DFT results

We ran DFT-r2SCAN on Sn5STe4 [R-3m] (at 4 GPa) and found that its change in volume is -7.128 %. We ran DFT-PBEsol on MgZrCuRh [P-42m] and found that its elastic constant C33 is 165.6 GPa, its elastic constant C44 is 49.63 GPa, its Poisson's ratio (Hill average) is 0.347, its longitudinal speed of sound in a polycrystal is 4.967 km/s, its transverse speed of sound in a polycrystal is 2.401 km/s and its elastic Debye temperature is 318.3 K. When Nb2Sn [P63/mmc] is calculated with MACE-MPA-0 (machine-learned potential), the lowest optical phonon at the zone centre (negative if imaginary) is -64.91 cm⁻¹. When ordered Hf0.5Zr0.5Se3 [Pm, monoclinic] (on the lattice of HfZrS6) is calculated with LAK, the density of states within about 0.2 eV of the Fermi level is 0.154 states/eV per atom. When YGa2ScN4 [Pmm2, orthorhombic] is calculated with PET-OMat-S (machine-learned potential), the lowest optical phonon at the zone centre (negative if imaginary) is 114.2 cm⁻¹. We ran GFN1-xTB (tight binding) on hcp ruthenium (-1.5% uniaxial strain along [11-20]) and found that its volume is 13.9 Å³ per atom. Experimentally, unstrained Ru (P63/mmc) has a volume of 13.57 Å³/atom (diffraction). When Ge2Bi2S5 [Cm, monoclinic] is calculated with DFT-HSE06, the volume is 25.5 Å³ per atom. When Ni2AgCu5 [Pmm2] is calculated with DFT-PBEsol, the volume is 11.7 Å³ per atom. When VBaNaF6 [P312, trigonal] is calculated with DFT (LDA), the lowest optical phonon at the zone centre (negative if imaginary) is -39.60 cm⁻¹. When Co4Ag [I4/m, tetragonal] (+1.5% biaxial strain in the (001) plane) is calculated with DFT-PBEsol, the density of states within about 0.2 eV of the Fermi level is 0.985 states/eV per atom, the spin polarisation near the Fermi level is -68.75 %, the largest spin moment on one atom is 1.651 μB, the magnetocrystalline anisotropy (positive for an easy axis) is 0.031 meV/atom, the magnetocrystalline anisotropy per volume (positive for an easy axis) is 0.425 MJ/m³ and the orbital moment of the most magnetic element is 0.083 μB. When Cr2Y2B3 [C2/m, monoclinic] is calculated with DFT-HSE06, the density of states within about 0.2 eV of the Fermi level is 0.388 states/eV per atom. We ran DFT-HSE06 on cesium bifluoride (CsHF2) [P63/mmc, hexagonal] and found that its volume is 23.9 Å³ per atom. We ran DFT-HSE06 on HgTlF3 [Pm-3m, cubic] and found that its onset of strong absorption (10 per μm) is 5.218 eV, its reflectance at 589 nm is 7.258 %, its refractive index at 589 nm is 1.738, its extinction coefficient at 589 nm is 0.000, its refractive index at 193 nm is 1.714 and its extinction coefficient at 193 nm is 0.612. We ran DFT-PBEsol on Ir4TiGe3 [I4/mmm, tetragonal] and found that its volume is 14.5 Å³ per atom. When ScZr2Au3Al3 [Amm2] (+2% biaxial strain in the (001) plane) is calculated with r²SCAN-L, the calculated band gap is 0.00 eV. When Pd2Cu3Rh [P4/mmm, tetragonal] is calculated with DFT-PBEsol, the volume is 12.9 Å³ per atom.